DFT results

At the TM level, Cr2Rh3 (space group I4/mmm) shows a magnetic moment of 0.95 μ_B/atom.
At the PBEsol level, TbSF (space group P4/nmm) shows a formation energy of -3.01 eV per atom.
At the PBEsol level, Ba2AcLaO4I2 (space group Cm) shows a computed band-gap energy of 3.34 eV.
According to HSE06, Pb3ZnSnS5 (space group R3m) has a density of 6.503 g/cm^3, a ⟨dNN⟩ of 2.717 Å, an a-axis length of 4.032 Å, a unit cell dimension c of 52.57 Å and an average distance from the Zn site to its 6 nearest neighbors of 2.733 Å.
At the r2SCAN+SOC level, Pd2AlSi (space group P21/c) shows a computed band-gap energy of 0.00 eV.
According to HSE06, MgCdBe2Te4 (space group P3m1) has a computed band-gap energy of 2.38 eV.
According to r2SCAN, Nb2RuPd3Si4 (space group P-4m2) (at 15 GPa) has an electronic density of states near the Fermi level (within about 0.2 eV) of 0.470 states/eV per atom.
According to LDA, CaCoS2O8 (space group C2/m) (spins parallel) has a magnetic moment of 0.25 μ_B/atom.
At the DSH level, GaBN2 (space group P3m1) (+2% biaxial strain in the (0001) plane, other dimensions held) shows a computed band-gap energy of 5.09 eV.
At the PET-MAD-S 1.6 (machine-learned potential) level, BaAgCl6 (space group R-3m) shows a c44 of 20.91 GPa, a Poisson's ratio from the Hill-averaged bulk and shear moduli of 0.306, a polycrystalline longitudinal sound velocity of 3.566 km s⁻¹, a transverse sound velocity vt of the polycrystalline aggregate of 1.887 km s⁻¹ and a Debye temperature derived from elastic moduli of 211.2 K.
At the AM05 level, Mg3S2Te (space group P63mc) shows a computed direct band gap of 1.562 eV.
At the EAM (force field) level, Zr10PdPt (space group C2/m) shows a GH of 24.23 GPa, a Young's modulus (Voigt–Reuss–Hill average) of 67.84 GPa, a Poisson's ratio from the Hill-averaged bulk and shear moduli of 0.400, a polycrystalline longitudinal sound velocity of 4.378 km s⁻¹, a transverse sound velocity vt of the polycrystalline aggregate of 1.787 km s⁻¹ and a Debye temperature derived from elastic moduli of 214.5 K.
According to r2SCAN, In5N2Sb3 (space group Imm2) (-0.8% uniaxial strain along [010]) has a longest N–X distance (X = first-shell neighbor) of 2.235 Å and an average Poisson strain of 0.384 %.
At the optB88-vdW+U level, SrBiFeSnO6 (space group R3) (on the lattice of SrBiFeTiO6) shows a maximum atom-resolved spin moment of 4.251 μ_B.
At the r2SCAN level, tetragonal CrB (at 15 GPa) shows a cell volume per atom of 7.9 A^3/atom. When CrB (Cmcm) at ambient pressure is measured, the volume is 8.50 Å³/atom (diffraction).
At the PBEsol level, HfPd3Si5 (space group Imm2) shows an electronic density of states near the Fermi level (within about 0.2 eV) of 0.370 states/eV per atom.
According to r2SCAN, CdZn5S5Se (space group P3m1) has a c33 of 143.6 GPa, a c44 of 24.73 GPa, a Poisson's ratio from the Hill-averaged bulk and shear moduli of 0.317, a polycrystalline longitudinal sound velocity of 5.007 km s⁻¹, a transverse sound velocity vt of the polycrystalline aggregate of 2.592 km s⁻¹ and a Debye temperature derived from elastic moduli of 313.6 K.
According to GFN1-xTB (tight binding), 3R-NbS2 (remark: doubtful: it relaxed to a cell whose proportions differ from the given one's by over 8%) has a cell volume per atom of 15.9 A^3/atom.
According to PBEsol, Rh4NiPt5 (space group P3m1) has an electronic density of states near the Fermi level (within about 0.2 eV) of 1.778 states/eV per atom, a spin polarization near EF of -9.41 % and a maximum atom-resolved spin moment of 0.874 μ_B.
According to rVV10, MgNi2Cl6 (space group C2/m) has a magnetic moment of 0.44 μ_B/atom.
According to CHGNet 0.3.0 (machine-learned potential), Fe2Te3O12 (space group P21/c) (remark: not the ground state) has a wavenumber of the lowest-lying optical phonon at the Brillouin zone centre (negative if imaginary) of 11.47 cm-1.
According to RPA@r2SCAN, NiSiP2 (space group P-4m2) (C222 order) has a total-energy difference E − E(ordered P-4m2) of -0.346 meV/atom.
According to r2SCAN, Mg2Hg2SSe3 (space group P3m1) (on the lattice of Mg2Cd2SSe3) has a c33 of 85.62 GPa, a c44 of 12.70 GPa, a Poisson's ratio from the Hill-averaged bulk and shear moduli of 0.376, a polycrystalline longitudinal sound velocity of 3.662 km s⁻¹, a transverse sound velocity vt of the polycrystalline aggregate of 1.634 km s⁻¹ and a Debye temperature derived from elastic moduli of 183.8 K.
At the MACE-MPA-0 (machine-learned potential) level, Co3Ni3Cu2 (space group Pmn21) (+2.25% shear strain between [010] and [100]) shows a strain energy of 1.153 meV/atom and a shear component of the stress tensor of 1.468 GPa.